Computed values

1T-tin diselenide (space group P$\bar{3}$m1, #164), ε_[1$\bar{1}$00] = +2%, uniaxial; PET-MAD-S 1.6+D3(BJ) (machine-learned potential); volume: 26.3 Å³/atom; vs measured: unstrained SnSe2 (P-3m1): volume = 25.64 Å³/atom (diffraction)
orthorhombic WV2CN2 (space group Amm2); PBEsol; volume: 9.1 Å³/atom
cubic niobium nitride (NbN) (space group Fm$\bar{3}$m, #225); LDA; volume: 10.4 Å³/atom; vs measured: volume = 10.57 Å³/atom (diffraction)
monoclinic Sn$_{11}$Si (space group Cm, #8); GFN1-xTB (tight binding); lowest optical phonon at the zone centre (negative if imaginary): 19.43 cm⁻¹
tetragonal GaAl$_{2}$ (space group I4/mmm, #139), ε_[100] = -1.6%, uniaxial; PET-OMat-S (machine-learned potential); volume: 17.0 Å³/atom
orthorhombic IrCoAl$_{4}$ (space group Cmmm, #65), ε_[100] = -1.5%, uniaxial; MACE-MPA-0 (machine-learned potential); energy relative to the unstrained cell: 3.624 meV/atom; uniaxial stress, positive in tension: -4.921 GPa
Sn$_{4}$S$_{3}$Se, two-dimensional (2D) nanosheet, biaxial in-plane strain ε = +2.25%; RPBE; ionization energy: 4.25 eV
rocksalt germanium monosulfide (space group Fm$\bar{3}$m, #225), 15 GPa; LDA (remark: without LO-TO splitting); top optical phonon: 81 cm-1
monoclinic Sn$_{3}$Ge$_{4}$SeTe$_{6}$ (space group Cm, #8), (001) in-plane biaxial strain of -3%; PBEsol; energy relative to the unstrained cell: 8.193 meV/atom; mean in-plane stress, positive in tension: -1.711 GPa
orthorhombic Ti$_{3}$Ru$_{2}$Al$_{3}$ (space group Pmm2, #25), ε_[100] = +0.8%, uniaxial; r2SCAN; density of states within about 0.2 eV of the Fermi level: 0.597 states/eV per atom; spin polarisation near the Fermi level: 2.37 %; largest spin moment on one atom: 0.822 μB
hexagonal MoSeTe (space group P$\bar{6}$m2, #187), P$\bar{6}$m2 configuration, 7% heteroatomic pairs; LDA (remark: doubtful: the gap is so narrow that the bands may be inverted); hole mass (harmonic mean over directions): 0.993 m_e
tetragonal SnSb$_{2}$S$_{2}$Te$_{2}$ (space group I$\bar{4}$m2, #119); PET-MAD-S 1.6 (machine-learned potential); volume: 28.4 Å³/atom
orthorhombic MnCo$_{7}$ (space group Cmm2, #35), ε_[100] = +3%, uniaxial; PBE+D2; density of states within about 0.2 eV of the Fermi level: 1.187 states/eV per atom; spin polarisation near the Fermi level: -43.34 %; largest spin moment on one atom: 2.625 μB
tetragonal IrCo$_{2}$Pt (space group I$\bar{4}$m2, #119); PBEsol; lattice constant a: 3.666 Å; lattice constant c: 7.449 Å; density: 16.76 g/cm³; mean distance to the nearest neighbour: 2.592 Å; shortest distance from Pt to its first shell of neighbours: 2.592 Å; longest distance from Pt to its first shell of neighbours: 2.613 Å
rhombohedral HgZnTe$_{2}$ (space group R$\bar{3}$m, #166); r2SCAN (remark: doubtful); lattice constant c: 20.66 Å
stishovite (silica), uniaxial ε_[110] = +2.4%, ε$_{⊥}$ = 0; r2SCAN; lowest optical phonon at the zone centre (negative if imaginary): 237.3 cm⁻¹; mean electronic relative permittivity: 3.278; vs measured: unstrained SiO2 (amorphous): electronic permittivity = 2.098 (extrapolated from visible refractive index, refractive index dispersion)
rhombohedral Ga$_{7}$N$_{2}$P$_{5}$ (space group R3m, #160); PBE+D2 (remark: doubtful: it includes the strain energy of another functional's geometry); energy of formation: -0.32 eV/atom
monoclinic Al$_{3}$PAs$_{2}$ (space group Cm, #8); GFN1-xTB (tight binding); volume: 21.5 Å³/atom
ZnSnO3 (space group C2/m); PBEsol (remark: doubtful); hole mass (harmonic mean over directions): 2.323 m_e
AlGa3N4 (space group P3m1), -2.25% uniaxial strain along [11-20], other dimensions held; AM05; hole mass (harmonic mean over directions): 0.508 m_e; energy relative to the unstrained cell: 6.292 meV/atom; uniaxial stress, positive in tension: -8.105 GPa
rhombohedral SnNiI6 (space group R3); rev-vdW-DF2; energy of formation: -0.56 eV/atom
tetragonal LaLuAl$_{2}$O$_{6}$ (space group P4/mmm, #123); MACE-MPA-0 (machine-learned potential); bulk modulus: 194 GPa
trigonal GeSi$_{5}$ (space group P$\bar{3}$m1, #164); PBEsol; lowest optical phonon at the zone centre (negative if imaginary): 54.36 cm⁻¹
monoclinic Mo$_{2}$CoS$_{4}$ (space group C2/m, #12); MACE-MPA-0 (machine-learned potential); volume: 15.3 Å³/atom; vs measured: volume = 15.82 Å³/atom (diffraction)